Calculated properties

- Na2MnSiSe4 (P-4), +1% biaxial strain in the (100) plane: r2SCAN V/N 26.8 Å³ per atom
- cubic VPd3 (#221), +1% biaxial strain in the (001) plane, other dimensions held: MACE-MPA-0 (machine-learned potential) strain energy per atom 3.546 meV per atom, mean in-plane stress σ∥ (positive = tensile) 3.682 GPa
- orthorhombic Cs3H2F (#65): SevenNet-0 (machine-learned potential) E_form -0.98 eV atom⁻¹
- C4H12Cl2CoN20 (P4nc), at 16 GPa: PBEsol conduction-band effective mass 0.98 m0
- triclinic RuCo3NiAg3 (#1), P1 order with 40% unlike pairs: HSE06 near-Fermi-level density of states (DOS, window half-width ≈ 0.4 eV) 0.336 states/eV per atom, spin polarization P close to the Fermi level -29.23 %, maximum atom-resolved spin moment 2.174 Bohr magnetons
- tetragonal ordered Ni3Si0.5Ge0.5 (#123), +2% uniaxial strain along [100]: PBEsol strain energy per atom 3.052 meV per atom, stress along the uniaxial loading direction (positive for tension) 4.734 GPa
- rhombohedral Hf4N3 (#166): PET-MAD-S 1.6 (machine-learned potential) E_form -1.67 eV atom⁻¹
- trigonal AuPd5Sn6 (#164): PET-OMat-S (machine-learned potential) c44 46.12 GPa, Voigt-Reuss-Hill Poisson ratio ν_VRH 0.398, speed of sound (longitudinal, polycrystalline) 3.597 km s⁻¹, transverse acoustic velocity vT in polycrystalline form 1.484 km s⁻¹, Debye temperature (elastic) 180.7 K
- alpha-tetrafluoromethane (#15), at 8 GPa: HSE06+D3 (remark: doubtful: two programs disagree under rVV10) theoretical VBM–CBM gap 12.97 eV
- monoclinic Co6Ru (#12): PBEsol V/N 10.9 Å³ per atom
- orthorhombic Li2InGaSe2Te2 (#39): r2SCAN relative energy vs. C2 ordering 38.63 meV per atom
- triclinic C7H6ClNO4S (#2), -1.5% uniaxial strain along [001]: rVV10 c-axis length 8.504 Å, mean NN distance 1.248 Å, shortest center-to-vertex distance in the H coordination polyhedron 1.088 Å, maximum distance from H to its first-shell neighbors 1.099 Å [measured: C7H6ClNO4S (P-1): a = 6.975, b = 8.231, c = 8.789 Å (298 K, on the paper's own axes)]
- tetragonal ordered Cd0.5Zn0.5Te (#115), +3% uniaxial strain along [110], other dimensions held: HSE06 photon energy at which the absorption coefficient reaches 10 μm⁻¹ 2.917 eV, reflectivity at 589 nm 24.84 %, index of refraction n for 589 nm light 2.972, imaginary part of the refractive index at 589 nm 0.204, index of refraction n for 193 nm light 1.996, imaginary part of the refractive index at 193 nm 1.838
- B2 IrAl (#221), +0.75% biaxial strain in the (111) plane: LDA strain energy per atom 2.167 meV per atom, mean in-plane stress σ∥ (positive = tensile) 3.564 GPa
- Ag2CdSiS3Te (Pm): r2SCAN conduction-band effective mass 0.18 m0
- Ti2TaCo (Ama2): SevenNet-0 (machine-learned potential) K0 171 GPa
- triclinic C18H10Cl2O2Te2 (#2): r2SCAN+D3(BJ) D_calc 2.371 g/cm3, mean NN distance 1.287 Å, cell length a 4.048 Å, unit-cell edge length b 8.998 Å, c-axis length 11.38 Å, ⟨dNN⟩ (Te site, 2-fold coordination) 2.093 Å
- Rb4TaNb3N8 (P-4): SevenNet-l3i5 (machine-learned potential) E_form -0.83 eV atom⁻¹
- NaIn2Br3 (C2/m), C2 order with 50% unlike pairs: LDA (remark: doubtful: it includes the strain energy of another functional's geometry) E_form -1.06 eV atom⁻¹
- hexagonal Hf5Ga3 (#193), +0.8% biaxial strain in the (0001) plane: SevenNet-0 (machine-learned potential) V/N 19.9 Å³ per atom [measured: unstrained Hf5Ga3 (P63/mcm): volume = 19.48 Å³/atom (diffraction)]
- monoclinic C5FeS5 (#15), at 6 GPa: HSE12 conduction-band effective mass 2.99 m0
- trigonal Pt2Ni3Pb4 (#156), at 9 GPa: r2SCAN volumetric strain -6.452 %
- trigonal Fe5Si (#164): v2-sregTM near-Fermi-level density of states (DOS, window half-width ≈ 0.2 eV) 0.733 states/eV per atom, spin polarization P close to the Fermi level -22.23 %, maximum atom-resolved spin moment 2.333 Bohr magnetons
- LiVPO5 (Pnma): LDA (remark: doubtful: it includes the strain energy of another functional's geometry) E_form -2.61 eV atom⁻¹